DFT results

1. BaTeSe2 (P4mm): HSEsol calculated VBM–CBM gap 0.00 eV
2. 36H-SiC (P3m1): PBEsol+D3(BJ) volume per atom 10.2 A^3/atom [expt.: volume = 10.33 Å³/atom (diffraction)]
3. cubic NpAl₃ (Pm3̄m, cubic): HSE volume per atom 19.0 A^3/atom
4. α-PbO (P4/nmm, tetragonal), uniaxial strain ε = -1% along [100]: LDA CBM effective mass 0.30 m0
5. tetragonal GeS₂ (P4₂/nmc, tetragonal): r²SCAN calculated minimum vertical band gap 1.865 eV
6. monoclinic Ca₂Ru₃O₈ (C2/m, monoclinic): HSE (remark: doubtful: the cell isn't fully relaxed) net magnetization 0.31 Bohr magnetons per atom
7. tetragonal CoCu₃ (P4/nmm, tetragonal): GGA-PBEsol Voigt-Reuss-Hill Poisson ratio ν_VRH 0.326, aggregate compressional wave velocity VP 5.418 km/s, vt (polycrystal) 2.755 km/s, Debye characteristic temperature from elastic data 412.2 K
8. Ba2ZnO2Cl2 (C2/m): HSE volume per atom 23.5 A^3/atom
9. Lu2Mo2C3 (C2/m): GGA-PBEsol density of states within about 0.2 eV of the Fermi energy 0.297 states/eV per atom
10. CrRu2MoN4 (P3m1): WC density of states within about 0.2 eV of the Fermi energy 0.693 states/eV per atom
11. rhombohedral MgGeN₂ (R3̄m, rhombohedral): mTASK harmonic average of the effective mass of holes over crystal directions 0.631 m0
12. cubic Ru₇Co (Fm3̄m, cubic), -0.8% equibiaxial strain in (001): HSE density of states within about 0.2 eV of the Fermi energy 0.776 states/eV per atom, strain-induced change in total energy 3.240 meV atom⁻¹, average in-plane stress (tensile positive) -5.113 GPa
13. triclinic C₁₂H₁₀Cl₂HgN₂O₄ (P1̄, triclinic), at 1 GPa: r²SCAN+D3(BJ) length of lattice vector a 3.692 Å, unit-cell edge length b 6.301 Å, c-axis lattice parameter 14.25 Å, crystallographic density Dx 2.671 g/cm³, mean distance to the closest neighbouring atom 1.266 Å, distance from nitrogen to the closest atom in its first coordination shell 1.327 Å [expt.: C12H10Cl2HgN2O4 (P-1): a = 3.83, b = 6.563, c = 14.583 Å (single crystal, 298 K, single-crystal X-ray diffraction, on the paper's own axes)]
14. monoclinic Ba₂Mo₃O₈ (C2/m, monoclinic): optB88-vdW net magnetization 0.45 Bohr magnetons per atom
15. Cu2Bi2O2SSe (P4mm): MACE-MPA-0+D3(BJ) (machine-learned potential) G_VRH 34.15 GPa, Young's modulus (Voigt–Reuss–Hill average) 91.16 GPa, elastic constant C11 156.0 GPa, elastic constant C12 75.96 GPa, elastic constant C13 67.69 GPa, elastic constant C33 109.3 GPa
16. orthorhombic Co₃PtPdNi₇ (Fmmm, orthorhombic): EAM (force field) lowest optical-branch frequency at the BZ center (negative for an imaginary mode) 74.22 1/cm
17. tetragonal CrN (I4/mmm, tetragonal), uniaxial strain ε = -2% along [100]: GGA-PBEsol density of states within about 0.4 eV of the Fermi energy 0.764 states/eV per atom, largest on-site spin moment 2.093 μB, strain-induced change in total energy 3.737 meV atom⁻¹, uniaxial stress (tension positive) -6.469 GPa [expt.: unstrained CrN (orthorhombic, Pnma): ordered moment = 2.4 μB (for Cr)]
18. cubic ordered RbZn₀.₅Hg₀.₅F₃ (Fm3̄m, cubic): WC (remark: doubtful) harmonic average of the effective mass of holes over crystal directions 0.939 m0
19. tetragonal CuHg₂GaTe₄ (I4̄, tetragonal): r²SCANh calculated minimum vertical band gap 0.578 eV
20. HfZrTiS3Se3 (Cm): rev-vdW-DF2 heat of formation -1.45 eV per atom
21. SnPt2S3Se3 (P3m1), -2.4% biaxial strain in the (0001) plane: rVV10 strain-induced change in total energy 12.96 meV atom⁻¹, average in-plane stress (tensile positive) -3.994 GPa
22. orthorhombic Ti₂NbHfSi₄ (Pmmm, orthorhombic), with the lattice vectors of Ti₂NbVSi₄: r²SCAN mean distance to the closest neighbouring atom 2.551 Å, ⟨dNN⟩ (Hf site, 12-fold coordination) 2.765 Å
23. hexagonal Hf₂CSb (P6₃/mmc, hexagonal): r²SCAN volume per atom 17.3 A^3/atom
24. monoclinic Cd₂Sn₂HgTe₅ (Cm, monoclinic): HSE density of states within about 0.2 eV of the Fermi energy 0.211 states/eV per atom
25. rhombohedral Na₃LuCl₆ (R3̄, rhombohedral): WC heat of formation -2.10 eV per atom
26. trigonal Er₂CCl₂ (P3̄m1, trigonal): mBEEF (remark: doubtful: it includes the strain energy of another functional's geometry) heat of formation -1.54 eV per atom
27. monoclinic C₁₈H₈N₄O₂ (C2/m, monoclinic), at 1 GPa: r²SCAN (remark: doubtful) CBM effective mass 1.35 m0
28. monoclinic Pt₇NiGe₄ (C2/m, monoclinic), with the lattice vectors of Co₇NiGe₄: HSE (remark: doubtful: it relaxed to a cell whose proportions differ from the given one's by over 8%) density of states within about 0.4 eV of the Fermi energy 0.292 states/eV per atom
29. orthorhombic Cu₂ZnGeS₄ (Fmm2, orthorhombic): r²SCAN volume per atom 18.5 A^3/atom
30. tetragonal UAuSb₂ (P4/nmm, tetragonal), +1% equibiaxial strain in (001): GGA-PBEsol (remark: doubtful: the result may have an error that comes from the set-up or the analysis) largest on-site spin moment 2.142 μB
31. CdZn3O4 (R-3m), -2% biaxial strain in the (0001) plane: GGA-PBEsol (remark: doubtful: the gap is so narrow that the bands may be inverted) harmonic average of the effective mass of holes over crystal directions 0.804 m0
32. orthorhombic ordered Cd₀.₆Hg₀.₄Se (Imm2, orthorhombic): HSE calculated VBM–CBM gap 0.77 eV